First-principles data

Compound  Space group  Case  Theory  Remark  top zone-centre optical mode [cm-1]  expt.
Hg1 Te1  P42/mnm, tetragonal  under biaxial strain of +1.5% in the (001) plane, other dimensions fixed  SevenNet-0 (machine-learned potential)  without LO-TO splitting  120  Hg1 Te1 (zinc blende, F-43m): highest zone-centre phonon 116 cm⁻¹ (film, 1.5 K, resonant Raman scattering)
Al3 As4 In1  P-43m, cubic  +0.8% strain applied along the [001] axis  r2SCAN meta-GGA  without LO-TO splitting  369  -
Si1 Sn1  P-6m2, hexagonal  external pressure of 2 GPa  PET-OMAD-S (machine-learned potential)  without LO-TO splitting  442  -
As1 Ga1 P1 Sb1  R3m, rhombohedral  -  GGA-PBEsol  without LO-TO splitting  365  -